When rhombohedral STaTe (space group R3m) is calculated with rVV10, the average volume per atom is 24.0 Å³ per atom.
When cubic CdGa4O8Sn (space group F-43m) is calculated with PBEsol, the average volume per atom is 11.9 Å³ per atom.
As measured, NTa (P-6m2) has a volume of 10.78 Å³/atom (diffraction). We ran PET-OMAD-S (machine-learned potential) on theta-NTa (space group P-6m2) and found that its average volume per atom is 10.6 Å³ per atom.
When ScInO3 (space group R32) is calculated with PBEsol, the average volume per atom is 12.2 Å³ per atom.
When orthorhombic LiNbOS (space group P2221) is calculated with SevenNet-l3i5 (machine-learned potential) (remark: doubtful: it relaxed to a cell whose proportions differ from the given one's by over 8%), the average volume per atom is 15.7 Å³ per atom.
When trigonal Ir3Ru4 (space group P3m1) is calculated with CHGNet 0.3.0 (machine-learned potential), the average volume per atom is 14.2 Å³ per atom.
When tetragonal B2CLi2Y (space group I4/mmm) is calculated with PET-OMat-S (machine-learned potential), the average volume per atom is 12.8 Å³ per atom.
When orthorhombic MoReS8W2 (space group Pmm2) (+1.5% uniaxial strain along [100]) is calculated with GFN1-xTB (tight binding) (remark: doubtful: it relaxed to a cell whose proportions differ from the given one's by over 8%), the average volume per atom is 17.4 Å³ per atom.
When InSe (space group I4/mcm) is calculated with PBEsol, the average volume per atom is 26.5 Å³ per atom.
We ran PBEsol on orthorhombic HfO6Pb2Sn (space group Pmm2) and found that its average volume per atom is 13.9 Å³ per atom.
We ran LDA on orthorhombic Al2As5B2In4Sb3 (space group Amm2) and found that its average volume per atom is 23.9 Å³ per atom.
When trigonal Hf3S3Se5Sn (space group P3m1) is calculated with vdW-DF-C09, the average volume per atom is 23.9 Å³ per atom.
We ran r²SCAN on tetragonal LaNaO6Ti2 (space group P4/mmm) (+1% biaxial strain in the (110) plane) and found that its average volume per atom is 11.8 Å³ per atom.
We ran PBEsol on rhombohedral ordered Ge0.2Si0.8C (space group R3m) and found that its average volume per atom is 10.6 Å³ per atom.
When rhombohedral ordered Ge0.75Si0.25 (space group R-3m) is calculated with rev-vdW-DF2, the average volume per atom is 23.0 Å³ per atom.
Experimentally, MnSe (P63mc) has a volume of 24.70 Å³/atom (diffraction). We ran PET-OMat-S (machine-learned potential) on MnSe (space group P63/mmc) and found that its average volume per atom is 19.1 Å³ per atom.
We ran MACE-MPA-0 (machine-learned potential) on Ge5Si3C2 (space group R3m) (+3% biaxial strain in the (0001) plane) and found that its average volume per atom is 18.4 Å³ per atom.
When WMoCo2Al4 (space group Pmm2) (-0.5% biaxial strain in the (001) plane) is calculated with PBE (remark: not the ground state), the average volume per atom is 13.9 Å³ per atom.
We ran rev-vdW-DF2 on GeSn2S3Se3 (space group Cm) and found that its average volume per atom is 23.5 Å³ per atom.
When unstrained TiS2 (P-3m1) is measured, the volume is 18.96 Å³/atom (diffraction). We ran LDA on TiS2 (space group P-3m1) (-1.5% biaxial strain in the (0001) plane) and found that its average volume per atom is 16.8 Å³ per atom.
In experiments on O2Ti (P42/mnm), the volume is 10.41 Å³/atom (diffraction). We ran r²SCAN on rutile O2Ti (space group P42/mnm) and found that its average volume per atom is 10.5 Å³ per atom.
We ran PBE on trigonal N4TaTiW2 (space group P3m1) (at 6 GPa) and found that its average volume per atom is 12.0 Å³ per atom.
When monoclinic CuLi4MnO4 (space group P2/m) is calculated with PBE, the average volume per atom is 9.8 Å³ per atom.
Measurements on unstrained SZr (P4/nmm) find a volume of 19.88 Å³/atom (diffraction). We ran rev-vdW-DF2 on tetragonal SZr (space group P4/nmm) (-0.75% biaxial strain in the (001) plane) and found that its average volume per atom is 17.7 Å³ per atom.